MACE-MPA-0 (machine-learned potential) run on InBa2SbO6 [R-3, rhombohedral] finished: V/N = 14.8 Å³/atom
rSCAN run on CoCuYP2 [I-4m2, tetragonal] finished: D(E) averaged from about 0.2 eV below to about 0.2 eV above E_F = 0.325 states/eV per atom
HSE06@PBE run on Zn4Se3Te [P3m1] finished: computed bandgap energy = 1.41 eV
DFT-PBEsol run on wurtzite boron nitride, uniaxially strained by +3% along [0001] finished: static relative permittivity = 7.0 [observed: unstrained BN (phase not stated): static permittivity 7.1]
DFT-PBE run on ErTaP2Cl2 [R-3m], at 6 GPa finished: unit cell dimension a = 4.740 Å, c = 17.44 Å, ρ = 7.062 g/cm³, ⟨d_NN⟩ = 2.566 Å, average distance from the Er site to its 8 nearest neighbors = 2.798 Å
DFT-PBE run on In7As6Sb [R3m, rhombohedral] (remark: doubtful: it includes the strain energy of another functional's geometry) finished: formation energy from the elements = -0.20 eV per atom
PBE+D3 run on CdBr2 (cadmium bromide), isolated sheet finished: average in-plane Young's modulus Y_2D = 27.36 N/m
DFT-PBE run on MgCdS2 [P3m1], -1% uniaxial strain along [1-100] finished: V/N = 24.5 Å³/atom
DFT-PBEsol run on Mo3S4Te2, isolated sheet, uniaxial ε = -1.6% along the shortest lattice translation finished: energy difference ΔE with respect to the unstrained lattice = 3.212 meV per atom, σ_2D (uniaxial, tensile positive) = -2.026 N/m
DFT-PBE run on Pd2FeMn [Pmmm, orthorhombic], constrained to the MnFeNi2 lattice (remark: doubtful) finished: D(E) averaged from about 0.2 eV below to about 0.2 eV above E_F = 0.941 states/eV per atom
DFT-PBEsol run on Ga4In2P5As [Cm, monoclinic], uniaxially strained by -3.6% along [100] (remark: doubtful) finished: m_e* = 0.10 m_e
DFT-PBE run on AlFeBi2O6 [R3, rhombohedral] (remark: doubtful: it includes the strain energy of another functional's geometry) finished: formation energy from the elements = -1.61 eV per atom
DFT (LDA) run on NaSH (sodium hydrosulfide) [P21/m, monoclinic] (remark: doubtful: it relaxed to a cell whose proportions differ from the given one's by over 8%) finished: computed minimum direct band gap = 3.208 eV
PET-OMAD-S (machine-learned potential) run on W3MoO12 [I4mm], -3% biaxial strain in the (001) plane finished: energy difference ΔE with respect to the unstrained lattice = 30.98 meV per atom, half-trace of the in-plane stress tensor (compression negative) = -11.38 GPa
DFT-PBE run on MoMnN2 [P-6m2, hexagonal], constrained to the WMoN2 lattice finished: computed bandgap energy = 0.00 eV
DFT-PBEsol run on Ni5PtFe2 [Pmmm, orthorhombic], -3.6% (100) biaxial strain finished: d_max from Fe to its first coordination shell = 2.590 Å, strain perpendicular to the (100) plane = 3.970 %
DFT-PBEsol run on Zr2SrPbO6 [Fm-3m, cubic] (remark: without LO-TO splitting) finished: highest phonon wavenumber at q = 0 (without LO–TO splitting) = 848 cm⁻¹
PET-OMat-S (machine-learned potential) run on Ta3NbO10 [Cm], +1.5% biaxial strain in the (100) plane finished: energy difference ΔE with respect to the unstrained lattice = 7.695 meV per atom, half-trace of the in-plane stress tensor (compression negative) = 5.781 GPa
r²SCAN+rVV10 run on MoReO6 [P4212, tetragonal] finished: V/N = 13.1 Å³/atom
DFT (LDA) run on Sc2ZnGeO6 [P-6m2, hexagonal] finished: m_e* = 0.48 m_e
DFT-PBEsol run on NbRbSe3 [Amm2, orthorhombic] finished: ρ = 5.080 g/cm³, ⟨d_NN⟩ = 2.627 Å, unit cell dimension a = 4.827 Å, length of lattice vector b = 7.281 Å, c = 7.724 Å, average distance from the Se site to the atoms in its nearest-neighbour shell = 2.460 Å
DFT-r2SCAN run on ScTaO4 [Cmc21], +2.4% uniaxial strain along [100], other dimensions held finished: ⟨d_NN⟩ = 1.972 Å, shortest Sc–X distance (X in the first shell) = 2.096 Å, d_max from Sc to its first coordination shell = 2.607 Å
HSEsol run on Zn2SnHfO6 [R3] finished: computed bandgap energy = 4.16 eV
GFN1-xTB (tight binding) run on Bi6PbTe10 [R-3m, rhombohedral] finished: V/N = 30.4 Å³/atom [observed: volume 33.75 Å³/atom (diffraction)]